First-principles data

compound, space group, case, theory, calculated smallest direct gap [eV], lab value
Al3PAs2, P3m1, "+4.5% shear, axes [11-20] and [0001]", HSE06+D3(BJ), 2.748, -
WMoSe3Te, -, "sheet, +1.5% uniaxial strain in its plane, at right angles to a shortest lattice vector", HSE06@PBE, 1.762, -
NaMnAs, P4/nmm, -, GGA-PBEsol, 0.614, -
ScInBi2O6, R3, +4.5% shear strain between [0001] and [11-20], LDA, 3.134, -
germania (GeO2), P42/nmc, -, HSE, 3.975, "GeO2 (rutile, P42/mnm): band gap = 4.68 eV"
In2Sb2Se3Te3, Cm, -, HSE06@PBE, 0.587, -
Cd3Zn3S5Se, Cm, -, mBJ, 2.839, -
Ga2AlAs3, P63mc, -, HSE06@PBE, 1.196, -
SnMgO2, P4mm, at 2 GPa, r2SCAN+D3(BJ), 2.195, -
ScInN2, R-3m, "+3% uniaxial strain along [0001], other dimensions held", GW (G0W0 from PBE), 2.629, -
SiSSe, -, sheet, GGA-PBE, 1.403, -
ScGe2SbS5, P3m1, -, PBE0, 1.744, -
WSSe, P-6m2, "-3% (0001) biaxial strain, out-of-plane dimension fixed", PBE0, 2.756, "WSSe (alloy, P63/mmc): optical gap = 1.77 eV (1 layer, micro-photoluminescence peak)"
barium aluminum tantalate (Ba2AlTaO6), P4/mmm, -, RPBE, 1.372, -
ordered In0.5Al0.5N, P3m1, uniaxially strained by +1.5% along [0001], PBE+D3(BJ), 0.511, "In0.5Al0.5N (alloy, wurtzite, P63mc): optical gap = 2.56 eV (film, sputtered on sapphire, degenerate n-type 10^20-10^21 cm-3, Burstein-Moss shifted)"
MgZn2O3, Cm, ordered Cm structure with 39% unlike-atom pairs, GGA-PBEsol, 1.404, "MgZn2O3 (alloy, P63mc): band gap = 3.99 eV (film, optical transmission)"
scandium aluminate (ScAlO3), Cm, keeping the InAlO3 lattice, RPBE, 3.088, -
wurtzite ZnS, P63mc, -, PW91, 2.022, band gap = 3.89 eV (2H)
K2PtC2, P-3m1, -, PW91+SOC, 0.717, -
ordered In0.25Al0.75P, P3m1, +3% (11-20) biaxial strain, PBEsol0, 2.726, -
MgZn4S3Se2, R3m, "-2.4% biaxial strain in the (0001) plane, other dimensions held", vdW-DF-cx, 1.871, -
Li3SrGaTe4, P-43m, -, GGA-PBEsol, 0.809, -
MgCdHgSe3, P3m1, +1.6% (11-20) biaxial strain, r²SCAN, 0.535, -
boron nitride (BN), Fmm2, "-3.6% (010) biaxial strain, out-of-plane dimension fixed", optB88-vdW, 4.734, "BN (hexagonal (layered), P63/mmc): smallest direct gap = 6.42 eV (film, 300 K, photocurrent excitation spectroscopy)"
TlRbAu2O4, Amm2, -, GGA-PBE, 1.585, -
LaY5O9, Cm, "+1.6% (001) biaxial strain, out-of-plane dimension fixed", LDA, 3.818, -
calcite-type cadmium carbonate, -, -, PBE0, 6.337, -
LiRuN, P63mc, -, PBE0, 2.113, -
rutile stannic oxide, P42/mnm, -, PBE0, 3.414, band gap = 3.5 eV (rutile)
ordered Ge0.25Si0.75O2, Cmmm, "+3% (010) biaxial strain, out-of-plane dimension fixed", GGA-PBE, 2.779, -
CaF2, Fm-3m, +3% uniaxial strain along [001], HSE06@PBE, 9.578, unstrained CaF2 (Fm-3m): smallest direct gap = 12.1 eV (far-UV reflectance)
SnPt2S2Te3Se, -, "freestanding sheet, uniaxially strained by -2.4% along a shortest lattice vector", r²SCAN, 1.460, -